When Si3N4 (P63/m) is measured, the highest zone-centre phonon is 1047 cm⁻¹ (Raman). DFT (PBEsol) gives cubic silicon nitride (remark: without LO-TO splitting) a maximum zone-center phonon frequency (no LO-TO splitting) of 954 cm⁻¹. PET-OMAD-S (machine-learned potential) gives CdSnPBi in R3m, no. 160 (remark: without LO-TO splitting) a maximum zone-center phonon frequency (no LO-TO splitting) of 298 cm⁻¹. MACE-MPA-0 (machine-learned potential) predicts that Cu₇InO₄ in C2/m, no. 12 (remark: without LO-TO splitting) has a maximum zone-center phonon frequency (no LO-TO splitting) of 627 cm⁻¹. EAM (force field) predicts that Cu₃Co in P6̄m2, no. 187 (remark: without LO-TO splitting) has a maximum zone-center phonon frequency (no LO-TO splitting) of 278 cm⁻¹. GFN1-xTB (tight binding) gives In₃Ga₂BN₆ in Amm2, no. 38 (remark: without LO-TO splitting) a maximum zone-center phonon frequency (no LO-TO splitting) of 1194 cm⁻¹. MACE-MPA-0 (machine-learned potential) gives AgLi₃ in Fm3̄m, no. 225 (+2.4% (001) biaxial strain) (remark: without LO-TO splitting) a maximum zone-center phonon frequency (no LO-TO splitting) of 336 cm⁻¹. PBE+D3(BJ) gives demicheleite-(Cl) (BiSCl) in Pnma (-1.5% biaxial strain in the (001) plane) (remark: without LO-TO splitting) a maximum zone-center phonon frequency (no LO-TO splitting) of 296 cm⁻¹. When Cu2O (Pn-3m) is measured, the highest zone-centre phonon is 79 meV (Γ4- (Γ15-) mode). DFT-LDA predicts that cuprite (copper(I) oxide) (remark: without LO-TO splitting) has a maximum zone-center phonon frequency (no LO-TO splitting) of 693 cm⁻¹.